{"compound": "Ba₂Nb₅O₉", "space_group": "P4/mmm", "system": "+2% biaxial strain in the (001) plane", "method": "DFT-r2SCAN", "V/N [Å^3/atom]": 13.7, "measured": "unstrained Ba2Nb5O9 (P4/mmm): volume = 13.29 Å³/atom (diffraction)"}
{"compound": "ordered Sn₀.₇₅Ge₀.₂₅O₂", "space_group": "Immm", "system": "-1.6% biaxial strain in the (001) plane", "method": "rigid-ion Morse (force field)", "V/N [Å^3/atom]": 11.0}
{"compound": "Mg2CuInS4", "space_group": "I-42m", "method": "optB88-vdW", "V/N [Å^3/atom]": 22.7}
{"compound": "SeOI₂", "space_group": "P2₁/c", "system": "at 1 GPa", "method": "rev-vdW-DF2", "V/N [Å^3/atom]": 28.4}
{"compound": "Y2Ru3Cu", "space_group": "R-3m", "method": "PET-OMat-S (machine-learned potential)", "V/N [Å^3/atom]": 17.5}
{"compound": "TaPd₃", "space_group": "Pmmn", "method": "EAM (force field)", "V/N [Å^3/atom]": 15.8, "measured": "TaPd3 (I4/mmm): volume = 15.01 Å³/atom (diffraction)"}
{"compound": "TaW₂BC", "space_group": "Pmc2₁", "method": "MACE-MPA-0 (machine-learned potential)", "V/N [Å^3/atom]": 11.6}
{"compound": "α-CO", "space_group": "P2₁3", "method": "PBEsol+D3", "V/N [Å^3/atom]": 19.7}